Crystal	Space group	Case	Functional	Remark	Result	observed
B20 PdGa	-	-	MS2	-	lattice constant a 4.881 angstrom	a = 4.897 Å (295 K, Guinier powder X-ray diffraction)
cubic NiCr₂O₄	-	-	LAK	-	bulk modulus B 189 GPa	NiCr2O4 (I41/amd): bulk modulus = 183 GPa (powder, 300 K, synchrotron XRD in helium-loaded diamond-anvil cell)
NH6AsO4	I-42d	-	PBE0	-	lattice constant a 7.495 angstrom; cell length c 8.285 angstrom	a = 7.694, c = 7.718 Å (tetragonal, paraelectric)
B2 TmAu	-	-	HSE06, corrected for spin-orbit coupling	-	E_form -0.91 eV per atom	-
orthorhombic CsPbBr₃	No. 62	-	revTPSS	-	volume 41.1 Å³/atom	volume = 39.83 Å³/atom (diffraction)
alpha-AgGaO₂	-	-	LAK	-	computed smallest direct band-gap energy E_g,dir 2.32 eV	AgGaO2 (β, Pna21): band gap = 2.1 eV
wurtzite ZnS	No. 186	-	HSE06+D3	-	bulk modulus B 82 GPa	bulk modulus = 76 GPa (single crystal)
Bi3FeMo2O12	C2/c	-	r2SCAN+rVV10	-	E_form -1.83 eV per atom	-
1T-ZrS₂	-	-	revPBE	it relaxed far from the starting structure; without LO-TO splitting	highest Γ-point phonon frequency 321 cm-1	highest zone-centre phonon = 335 cm⁻¹ (Raman at room temperature)
rhombohedral CsGeCl3	R3m	-	DFT (PBEsol)	-	lattice constant a 7.504 angstrom; cell length c 9.207 angstrom	-
La₅Ge₃	No. 193	-	DFT (r2SCAN)	-	magnetic moment per atom 0.17 μB per atom	-
MnIrSn	No. 216	-	optB88-vdW	in its own antiferromagnetic order	magnetic moment per atom 0.00 μB per atom	-
pyrite-type MnTe₂	-	-	optB88-vdW	-	volume 24.6 Å³/atom	volume = 27.89 Å³/atom (diffraction)
CsB₃O₅	No. 19	-	HSEsol	-	E_form -2.58 eV per atom	-
Ca2CuO3	Immm	-	SCAN	-	site-resolved spin magnetic moment of Cu 0.53 μ_B	ordered moment = 0.09 μB (quasi one-dimensional corner-sharing Cu-O chain structure, single crystal, for Cu, zero-field muon spin relaxation)
CsSnI3	Pnma	on the r2SCAN+rVV10 structure	DD-r2SCANH with spin-orbit coupling	it relaxed far from the starting structure	computed bandgap 1.01 eV	-